[PET-MAD-S 1.6 (machine-learned potential)] Be2Zn3SSe4 (I-4m2): formation energy from the elements = -0.91 eV atom⁻¹
[DFT (r2SCAN)] Ta3W2CN4 (P3m1), on the lattice of Ta3Zr2CN4: mean nearest-neighbour (NN) spacing = 2.249 Å, ⟨dNN⟩ (W site, 6-fold coordination) = 2.243 Å
[r²SCAN+D3(BJ)] C2CuN2Se2 (C2/m), at 1 GPa: maximum first-shell bond length around nitrogen = 1.161 Å, ΔV/V = -4.183 %
[DFT-PBEsol] ordered Ba0.5Sr0.5O2 (#12), pressure: 16 GPa: ΔV/V = -15.60 %
[MACE-MPA-0 (machine-learned potential)] TiAu8 (#139): formation energy from the elements = -0.13 eV atom⁻¹
[PET-MAD-S 1.6 (machine-learned potential)] Nb4Pt2In5 (#10): K0 = 124 GPa
[DFT-PBEsol] Al2Cu (#139): K0 = 105 GPa; vs expt.: Al2Cu (I4/mcm): bulk modulus = 113.4 GPa (4.2 K, ultrasonic pulse-echo)
[PBEsol+DMFT] TaNbSi3C5 (#156), -2% [1-100] uniaxial strain: calculated energy gap = 0.00 eV
[hybrid DFT (HSE06)] Al6AsS4 (#63): calculated energy gap = 0.00 eV
[DFT-PBEsol] K2CdSnBr6 (#146): formation energy from the elements = -1.32 eV atom⁻¹
[TASK] CdSnSb2 (#38): mean density of states in a window of roughly ±0.4 eV centred on EF = 0.155 states/eV per atom
[PET-OMat-S (machine-learned potential)] Ti2FeCu9 (#123), at the lattice parameters of Ti2FeNi9: K0 = 216 GPa
[DFT (r2SCAN)] α-PbO2 (Pbcn), -0.8% uniaxial strain along [100]: V/N = 13.8 A^3/atom; vs expt.: unstrained PbO2 (Pbcn): volume = 13.49 Å³/atom (diffraction)
[rVV10] W5CoRu5Pt (Imm2): mean density of states in a window of roughly ±0.4 eV centred on EF = 0.862 states/eV per atom
[GLLB-SC] Mg4SnTe4Se (#8): calculated direct band gap = 2.746 eV
[r²SCAN+rVV10] SnGeSSe (#11), +1% biaxial strain parallel to (001): maximum first-shell bond length around germanium = 2.595 Å, out-of-plane strain normal to (001) = -0.541 %
[DFT-PBEsol] Zr3Mo5 (#229): V/N = 17.2 A^3/atom
[DFT (r2SCAN)] MnMoAs2 (#31), AFM ↑↓↑↓: mean density of states in a window of roughly ±0.4 eV centred on EF = 0.560 states/eV per atom, largest on-site spin moment = 3.402 μ_B
[DFT-PBEsol] BaMnP (#129): mean density of states in a window of roughly ±0.2 eV centred on EF = 0.671 states/eV per atom, spin polarisation near the Fermi level = -25.26 %, largest on-site spin moment = 1.554 μ_B, magnetocrystalline anisotropy energy E_MCA (positive favors an easy axis) = 0.111 meV per atom, E_MCA/V (easy axis positive) = 0.736 MJ/m³, M_orb for the most magnetic atomic species = 0.024 μ_B
[DFT (r2SCAN)] Ge4SSe2Te (#10), pressure: 4.5 GPa: calculated energy gap = 0.00 eV
[DFT (LDA)] PtCoSn (#12): magnetic moment per atom = 0.19 μ_B/atom
[TPSS] Rb2CsRuF6 (#225): spin polarisation near the Fermi level = -100 %, largest on-site spin moment = 0.825 μ_B
[vdW-DF-cx] PdCu2Sn4 (#12): mean density of states in a window of roughly ±0.2 eV centred on EF = 0.349 states/eV per atom
[optB88-vdW] TiMoMn4 (#216): mean density of states in a window of roughly ±0.2 eV centred on EF = 1.616 states/eV per atom
[r²SCAN+D3(BJ)] C12H10Cl2HgN2O4 (#2), pressure: 1.5 GPa: maximum first-shell bond length around nitrogen = 1.336 Å, ΔV/V = -7.456 %
[DFT (r2SCAN)] Ni3Sb (#194), pressure: 15 GPa: V/N = 11.7 A^3/atom; vs expt.: Ni3Sb (Pmmn) at ambient pressure: volume = 13.02 Å³/atom (diffraction)
[N12] V3Zn2 (I4/mmm), +1.5% uniaxial strain along [110]: mean density of states in a window of roughly ±0.2 eV centred on EF = 0.845 states/eV per atom, elastic strain energy = -0.301 meV per atom, uniaxial tensile stress (negative in compression) = -0.586 GPa
[DFT (r2SCAN)] CsRbCdFeH6 (#156), at the lattice parameters of CsRbMgFeH6: Voigt–Reuss–Hill shear modulus = 13.79 GPa, VRH Young's modulus = 35.79 GPa, C11 = 37.82 GPa, C12 = 16.41 GPa, C13 = 4.65 GPa
[DFT (r2SCAN)] Hf2Zr6ON (Fm-3m), +1% uniaxial strain along [110]: calculated density = 8.241 g/cc, mean nearest-neighbour (NN) spacing = 2.450 Å, distance from nitrogen to the closest atom in its first coordination shell = 2.248 Å, maximum first-shell bond length around nitrogen = 2.267 Å, mean ε_trans = -0.257 %
[HSE12s] ordered Hf2.5Ti1.5Ta3 (#6): mean density of states in a window of roughly ±0.4 eV centred on EF = 0.870 states/eV per atom
[SCAN] InGa2AlSb4 (#82): V/N = 29.9 A^3/atom
[SCAN] CaSn2Se3 (#71): V/N = 27.2 A^3/atom